Calculated properties

With r2SCAN, we obtain for a neutral nickel monovacancy (V(Ni)) in Co5NiAgCu in P2, No. 3 (32-atom host supercell, chemical potentials taken from the elemental phases) an E_f of 1.1 eV.
Calculations on hafnium replacing yttrium (Hf(Y)) in MgY2Sn9 in P4/mmm, No. 123 (1 of 4 replaced) with r2SCAN yield a lattice parameter a of 4.640 Å, a unit cell dimension c of 14.17 Å, a doped-site bond distance d_avg, averaged over the 12 nearest neighbours of 3.274 Å and a volume change per atom of -1.297 %.
With PBEsol, we obtain for Co5Pt6Ni in Immm, No. 71 a lattice parameter a of 3.765 Å, a lattice parameter b of 7.295 Å, a unit cell dimension c of 11.30 Å, a crystallographic density Dx of 16.31 g/cc, an average distance from each atom to its closest neighbor of 2.608 Å and a closest atom–atom distance of 2.597 Å.
With r2SCAN, we obtain for TiMnPtAl in F-43m, No. 216 an average electron effective mass of 0.94 m_e.
With PBEsol, we obtain for a neutral yttrium-on-scandium antisite (Y(Sc)) (site 3 of 4) in YSc2GaN4 in R3m, No. 160 (cell size N_atoms = 48) a calculated widest DOS gap near the Fermi level EF of 0.258 eV and a calculated HOMO-LUMO gap of 0.258 eV.
Calculations on Ti substituting for Nb in NbMo3 in P4/mmm (1 in 8) with PBEsol yield a substitutional energy of -0.2 eV.
With LDA, we obtain for AgTeI in C2/m, No. 12 (remark: doubtful: it includes the strain energy of another functional's geometry) an E_form of -0.2 eV atom⁻¹.
With HSE06, we obtain for the (100) surface of FeSeO4 in Pmn21 (11.9 Å film) (remark: not the ground state) a γ_surf of 0.3 J/m².
Calculations on a (100)-oriented K2NaTiOF5 surface in I4mm, No. 107 (11.7-Å-thick slab) with HSE06 yield a calculated energy gap of 6.0 eV.
With HSE06, we obtain for a neutral Al-on-Y antisite in Y3AlO in Pm-3m (40-atom cell, from the pure elements) (remark: doubtful: it includes the strain energy of another functional's geometry) an E_f of 1.6 eV.
With LDA, we obtain for a (11-20)-oriented CdAl4As4Se surface in R3m, No. 160 (6.1-Å-thick slab) an ionization energy of 5.5 eV.
Calculations on Rb2CuVS4 in Fddd, No. 70 with HSE06 yield a calculated energy gap of 2.4 eV.
With HSE06, we obtain for a (001) surface slab of AuIn (~13 Å thick, outermost In replaced by Ag) an E_vac − EF of 4.3 eV.
Calculations on a neutral Sb-on-Ti antisite in Sc2Ti2BiSb in I4mm (30-atom cell, from the pure elements) with HSE06 (remark: doubtful: it includes the strain energy of another functional's geometry) yield an E_f of 0.4 eV.
With TASK, we obtain for a (010)-oriented Hf6CN5 surface in Cmmm, No. 65 (13.6-Å-thick slab) an E_vac − EF of 1.1 eV.
Calculations on zinc replacing gallium (Zn(Ga)) (site 1 of 2) in MnGa2S3Te in P1, No. 1 (1 of 10 replaced) with r2SCAN yield a calculated widest DOS gap near the Fermi level EF of 1.301 eV and a calculated HOMO-LUMO gap of 0.028 eV.
Calculations on tellurium replacing antimony (Te(Sb)) (next to 3 Al and 1 Ga) in ordered Ga0.25Al0.75Sb in Pmm2, No. 25 (1 of 16 replaced) with rev-vdW-DF2 (remark: doubtful: it includes the strain energy of another functional's geometry) yield a substitutional energy of 0.4 eV.
With WC, we obtain for the (100) surface of CdZn4O5 in I-4 (14.7 Å film) an electron affinity of 5.1 eV.
With LDA, we obtain for a (001)-oriented vanadium monoboride surface in Pnma, No. 62 (8.5-Å-thick slab) (remark: doubtful: it includes the strain energy of another functional's geometry) a γ_surf of 4.6 J/m².
With HSE06, we obtain for the (10-10) surface of Pd6SnTe2 in P-62m (6.4 Å film) a calculated energy gap of 0.0 eV.
Calculations on Zn7S4Se3 in R3m with HSE12s yield a calculated widest DOS gap near the Fermi level EF of 2.771 eV and a calculated HOMO-LUMO gap of 2.771 eV.
With HISS, we obtain for a (11-20)-oriented Mn4AlC2As surface in P-6m2, No. 187 (4.4-Å-thick slab) (remark: doubtful: it includes the strain energy of another functional's geometry) a γ_surf of 1.3 J/m².
With HSE06, we obtain for fergusonite lanthanum niobate in C2/c, No. 15 a calculated widest DOS gap near the Fermi level EF of 5.463 eV and a calculated HOMO-LUMO gap of 5.463 eV. Measurements on it find an optical gap of 4.35 eV (from a fit that allows for excitons, at an unstated temperature, by diffuse reflectance, on a powder).
With PBEsol, we obtain for K2LiInAs2 in Cmce, No. 64 a mean atomic volume of 26 Å^3/atom. Measurements on it find a volume of 26.55 Å³/atom (diffraction).
Calculations on tin replacing silicon (Sn(Si)) in W2Si in I4/mcm, No. 140 (1 of 8 replaced) with r2SCAN-L yield a N(E) within ~0.4 eV of EF of 0.591 states/eV per atom.
Calculations on Co4Ga3Ge in P4/mmm, No. 123 with r2SCAN yield a N(E) within ~0.2 eV of EF of 0.410 states/eV per atom, a spin polarisation of the electronic states near the Fermi level of 27.10 % and a largest atomic spin magnetic moment of 0.777 μ_B.
Calculations on a (110)-oriented NaLiZnSe2 surface in C2/m, No. 12 (7.6-Å-thick slab) with PBEsol yield a γ_surf of 0.5 J/m².
With rVV10, we obtain for Sb substituting for Se (site 2 of 3) in monoclinic As2Se3 in P21/c (1 in 24) a substitutional energy of 1.1 eV.
With PET-MAD-S 1.6 (machine-learned potential), we obtain for Ag substituting for Al in Ti2AlC MAX phase in P63/mmc (1 in 8) a substitutional energy of 1.1 eV.
Calculations on a (001)-oriented Ca4Sn2N surface in I4_1/amd, No. 141 (21.5-Å-thick slab) with LDA yield an E_vac − EF of 3.4 eV.
Calculations on a (11-20)-oriented InBSb2 surface in P3m1, No. 156 (4.0-Å-thick slab) with PBEsol yield an electron affinity of 4.3 eV.
With AM05, we obtain for a neutral Cu interstitial in CsAgSnCl6 in P312 (27-atom cell, from the pure elements) (remark: doubtful: it includes the strain energy of another functional's geometry) an E_f of 1.0 eV.